First-principles data

Task: estimate the PBE result for a neutral Nb-on-Ta antisite in TaNbN (space group P31m) (27-atom cell).
Answer: mean outward shift of the defect site's first shell of neighbours 0.008 Å and largest shift of a host atom 0.014 Å

Q: What does PBE give for BaGeO3 (space group P6_3/mmc)?
A: The mean electron effective mass is 0.36 electron masses.

Q: What does vdW-DF-cx give for a (1 1 1) slab of L12 Ni3Fe (6.1 Å thick film)?
A: The density of states within about 0.2 eV of the Fermi level is 0.962 states/eV per atom, the spin polarisation near the Fermi level is -68.39 % and the largest spin moment on one atom is 2.959 μB.

Q: What does PBE give for Mg3Ni18Pt2B6 (space group Cm) (far pair) (remark: doubtful: it includes the strain energy of another functional's geometry)?
A: The interaction energy of the pair (negative for attraction) is 0.077 eV.

Q: What does PBEsol give for PbSiGe2 (space group R3m)?
A: The density of states within about 0.2 eV of the Fermi level is 0.139 states/eV per atom.

Q: What does r2SCAN give for Ge on the As site (GeAs) in B1 YAs (1/16 substitution)?
A: The density of states within about 0.4 eV of the Fermi level is 0.187 states/eV per atom.

Task: estimate the LDA result for an isolated sheet of CdCl2 (space group R-3m) (4-layer).
Answer: ionization potential 8.10 eV

Task: estimate the PET-OMat-S (machine-learned potential) result for B2 CoFe.
Answer: formation energy -0.06 eV per atom

Q: What does WC give for a (11-20) slab of alpha-LiGaO2 (space group R-3m) (7.3 Å thick film)?
A: The electron affinity is 3.38 eV.

Q: What does PBEsol give for CaPd5 (space group P6/mmm)?
A: The lattice constant a is 5.252 Å and the lattice constant c is 4.393 Å.
Experimentally, CaPd5 (P6/mmm) has a = 5.147, c = 4.224 Å (diffraction).

Q: What does LDA give for KScO2 (space group R-3m)?
A: The volume is 12.9 Å³ per atom.

Q: What does r2SCAN give for P on the C site (PC) (next to 3 Mo and 1 Si) in MoSiC2 (space group P6_3mc) (1/16 substitution)?
A: The lattice constant a is 3.131 Å, the lattice constant c is 11.27 Å, the mean distance from the doped site to its 4 nearest neighbours is 2.372 Å and the change in volume per atom is 2.800 %.

Q: What does PBEsol give for Zn on the Mg site (ZnMg) in MgAl4 (space group P-1) (1/7 substitution)?
A: The substitution energy is -0.04 eV.

Task: estimate the PBEsol result for B2 NiMn (space group Pm-3m).
Answer: density of states within about 0.4 eV of the Fermi level 0.801 states/eV per atom, spin polarisation near the Fermi level -39.38 % and largest spin moment on one atom 3.328 μB

Q: What does PBEsol give for a (0 0 1) slab of α-Fe (9.9 Å thick film) (remark: doubtful: it includes the strain energy of another functional's geometry)?
A: The surface energy is 3.00 J/m².
In experiments on Fe (Im-3m), the mean surface energy is 1.95 J/m².

Q: What does MACE-MPA-0 (machine-learned potential) give for Ta3Ti (space group Fm-3m)?
A: The volume is 17.9 Å³ per atom.